First-principles data

compound, space group, system, method, remark, volume [Å³/atom], measured
monoclinic C₄Ti₂VZr, "C2/m, #12", -, GFN1-xTB (tight binding), -, 9.8, -
trigonal BaBr₆LaNa, "P3, #143", -, HSE06, -, 30.9, -
tetragonal CdKO₂Rb, "I4mm, #107", -3% biaxial strain in the (001) plane, mBEEF, -, 23.0, -
orthorhombic HfPd₃Si₅, "Imm2, #44", -, mBEEF, -, 16.6, -
monoclinic AgCd₂InSe₄, "Cm, #8", -, AM05, -, 28.0, -
Cd4OS3, Pmn21, -1.5% uniaxial strain along [100], r2SCAN, -, 22.8, -
orthorhombic Cd₂Cs₄Mg₂PSb₃, "Fmm2, #42", at 1.5 GPa, r2SCAN, -, 33.0, -
monoclinic Ca₂S₄Si, "P2₁/m, #11", -, HSE06, -, 22.4, -
tetragonal Ir₈Ru, "I4/mmm, #139", -, MACE-MPA-0 (machine-learned potential), -, 14.3, -
trigonal MoS₆TiW, "P3m1, #156", -, rVV10, -, 18.8, -
orthorhombic Co₄Fe₂GeSi₃, "Pmm2, #25", -1% uniaxial strain along [001], PBEsol, -, 11.7, -
Au4MnS4, I-42m, -, MACE-MPA-0 (machine-learned potential), -, 21.8, -
trigonal C₂Hf₃S₂Ti, "P3̄m1, #164", P-3m1 order with 5% unlike pairs, PET-MAD-S 1.6 (machine-learned potential), -, 14.3, -
triclinic C₈H₁₀FNO, "P1̄, #2", -, HSE06+D3, -, 8.7, -
tetragonal Cu₃Ni, "P4/mmm, #123", -, PET-OMat-S (machine-learned potential), -, 11.5, -
tetragonal BeMnSe₂, "P4̄m2, #115", spins parallel, PBEsol+U, -, 21.2, -
monoclinic Al₂GaS₃, "C2/m, #12", -, r²SCAN+D3(BJ), -, 21.9, -
monoclinic AuV, "P2₁/m, #11", -, LDA, -, 14.9, -
orthorhombic F₅I, "Cmc2₁, #36", at 3 GPa, rev-vdW-DF2, -, 14.1, F5I (C2/c) at ambient pressure: volume = 15.91 Å³/atom (diffraction)
trigonal Al₂Fe₉Ga, "P3̄m1, #164", -, HSE06, -, 12.9, -
cubic Ba₂CdO₆Ru, "Fm3̄m, #225", -, MACE-MPA-0 (machine-learned potential), -, 15.0, -
monoclinic Gd₃O₃Sb, "C2/m, #12", -, PBEsol, not the ground state, 18.8, "volume = 19.30 Å³/atom (293 K, diffraction)"
orthorhombic GaKOS, "Pmm2, #25", -, PBEsol, -, 20.2, -
monoclinic Al₂SSe₃Tl₂, "Pm, #6", -, PBEsol, -, 29.5, -
monoclinic HgSeTe₄Zn₄, "Cm, #8", at 4.5 GPa, r2SCAN, -, 26.4, -
orthorhombic InSi₃Sr₄, "Pmm2, #25", -, r2SCAN, -, 29.9, -
trigonal Al₂GeMgO₆, "P3̄m1, #164", -1.6% biaxial strain in the (0001) plane, r²SCAN+D3(BJ), -, 10.1, -
monoclinic CoMoNb, "Cm, #8", at 2.5 GPa, PBEsol, -, 14.2, -
tetragonal CoGa₅U, "P4/mmm, #123", -, PET-OMat-S (machine-learned potential), -, 17.4, volume = 17.24 Å³/atom (diffraction)
tetragonal In₃La₂Zn₅, "P4̄m2, #115", -, PET-OMat-S (machine-learned potential), -, 22.7, -
tetragonal Nb₅Ni₂, "I4/mmm, #139", at 8 GPa, PBEsol, -, 15.0, -
monoclinic S₄Se₂Sn₂Zr, "C2/m, #12", +3% biaxial strain in the (001) plane, r²SCAN+D3(BJ), -, 25.0, -